Simulation summary

orthorhombic ordered Ba0.5Sr0.5TiO3 (Amm2, No. 38) by DFT-PBEsol -> calculated band gap 1.96 eV [lab value: Ba0.5Sr0.5TiO3 (alloy, Pm-3m): optical gap 3.96 eV (film)]
rhombohedral Pt2Cu3 (R-3m, No. 166), +2% biaxial strain in the (11-20) plane, other dimensions held by DFT-PBE -> mean nearest-neighbour distance 2.629 Å, minimum first-shell coordination distance d_min of Cu 2.587 Å, maximum first-shell Cu–neighbour separation r_max 2.745 Å
pyrite-type RuO2 by PET-OMat-S (machine-learned potential) -> isotropic aggregate V_P 7.740 km/s, v_t (polycrystal) 4.314 km/s, θ_D from elastic constants 671.2 K [lab value: RuO2 (P42/mnm): Debye temperature 650 K (calorimetric, heat capacity at 0.54-10 K)]
CdCl2, free-standing 2D crystal by DFT-PBEsol -> CBM depth below vacuum 3.93 eV
perovskite NaMgF3 (Pnma, No. 62), +0.75% biaxial strain in the (001) plane by DFT-r2SCAN -> calculated band gap 7.98 eV
tetragonal Ba2LaVO6 (I4/m, No. 87) by DFT-PBE -> heat of formation -2.96 eV per atom
Ba2SrTi3O9 (Cmmm), +2.4% uniaxial strain along [100] by DFT-r2SCAN -> maximum first-shell Ti–neighbour separation r_max 2.030 Å, mean transverse normal strain -0.513 %
orthorhombic ordered Ba0.5Sr0.5RuO3 (Amm2, No. 38) by AM05 -> mean density of states in a window of roughly ±0.2 eV centred on E_F 0.598 states/eV per atom
B1 ZrC by DFT-PBEsol -> heat of formation -0.94 eV per atom [lab value: formation enthalpy -44 kcal/mol (NaCl type, 298 K)]
α-W2C (P-3m1, No. 164), +1.6% biaxial strain in the (0001) plane by DFT-PBEsol -> minimum optical phonon frequency ω_min at the Γ point (imaginary modes negative) 140.3 1/cm
SiO2 (C2/c), +1.6% biaxial strain in the (010) plane, other dimensions held by DFT-PBE (remark: doubtful) -> hole eff. mass (directional harmonic avg.) 2.458 m0
rhombohedral La2O3 (R-3c, No. 167) by DFT (LDA) -> calculated band gap 3.57 eV [lab value: La2O3 (P-3m1): band gap 6.0 eV]